compound  space group  measured  theory  remark  highest zone-center phonon frequency [cm-1]
RbCoBiCl6  P312, No. 149  -  DFT-PBEsol  without LO-TO splitting  256
La2AlSi  Pmc21, No. 26  -  DFT-PBEsol  without LO-TO splitting  332
Rh2Pd  I4/mmm, No. 139  -  PET-MAD-S 1.6 (machine-learned potential)  without LO-TO splitting  232
Zr2Mo3Ge4  P21/c, No. 14  -  DFT-PBEsol  without LO-TO splitting  302
ZrTaAg  P4/nmm, No. 129  -  DFT-PBEsol  without LO-TO splitting  185
Cs2AuCuSe2  C2/m, No. 12  -  DFT-PBEsol  without LO-TO splitting  314
Sn3S5Se  P31m, No. 157  -  SevenNet-l3i5+D3(BJ) (machine-learned potential)  without LO-TO splitting  323
Ta8W  I4/mmm, No. 139  -  PET-OMAD-S (machine-learned potential)  without LO-TO splitting  147
HgGa4As4S  R3m, No. 160  -  DFT-PBEsol  without LO-TO splitting  347
TiNbO4  I41md, No. 109  -  DFT-PBEsol  without LO-TO splitting  674
CsNaPtAs2  Cmcm, No. 63  -  DFT-PBEsol  without LO-TO splitting  290
SrHOBr  P63mc, No. 186  -  DFT-PBEsol  without LO-TO splitting  3597
YScPt  P-62m  -  DFT-PBEsol  without LO-TO splitting  268
NaRuBi2O6  P21/c, No. 14  -  SevenNet-l3i5 (machine-learned potential)  not the ground state; without LO-TO splitting  554
Zr3Ga7  C2/m, No. 12  -  PET-OMat-S (machine-learned potential)  without LO-TO splitting  230
Sr2Bi2O2S3  C2/m, No. 12  -  MACE-MPA-0 (machine-learned potential)  without LO-TO splitting  577
Hf2CuIn  I4/mmm, No. 139  -  DFT-PBEsol  without LO-TO splitting  181
Co4Pd2Ni  R3m  -  EAM (force field)  without LO-TO splitting  305
lanthanum cobalt manganese oxide  R-3, No. 148  La2CoMnO6 (P21/c): highest zone-centre phonon = 642 cm⁻¹ (polycrystal, 295 K, Raman)  SevenNet-0 (machine-learned potential)  without LO-TO splitting  489
SrAu2Ag2  I4/mmm, No. 139  -  SevenNet-l3i5 (machine-learned potential)  without LO-TO splitting  127
Rb2TcCl2I4  C2/m  -  MACE-MPA-0 (machine-learned potential)  without LO-TO splitting  269
Mg4GaSn  P4/mmm, No. 123  -  DFT-PBEsol  without LO-TO splitting  242
WMoSiGe3  Cm  -  MACE-MPA-0 (machine-learned potential)  without LO-TO splitting  308
In2TeS  Pmn21, No. 31  -  PET-MAD-S 1.6 (machine-learned potential)  doubtful: it relaxed to a cell whose proportions differ from the given one's by over 8%; without LO-TO splitting  306